Computed values

[DFT-PBEsol] SiO₂ [P2₁/c]: volume = 16 Å³ per atom; vs experiment: SiO2 (P3221): volume = 12.54 Å³/atom (diffraction)